crystal; space group; theory; calculated energy gap [eV]; observed
rock-salt KCl; Fm-3m; GW (G₀W₀@PBE); 8.18; band gap = 8.5 eV